DFT results

With HSE, we obtain for TlSnGaF6 (space group P3) a calculated VBM–CBM gap of 5.42 eV.

With r²SCAN, we obtain for tetragonal SiS2 (space group I-42d) (at 6 GPa) a calculated VBM–CBM gap of 2.74 eV.

Calculations on cubic ZnO2 with DFT-LDA yield a calculated VBM–CBM gap of 2.22 eV. When ZnO2 (Pa-3) is measured, the band gap is 4.6 eV (nanostructure, optical absorption).

Calculations on CuAuBi2Te6 (space group Cm) (uniaxially strained by +2.4% along [001], zero transverse strain) with HSE yield a calculated VBM–CBM gap of 0.49 eV.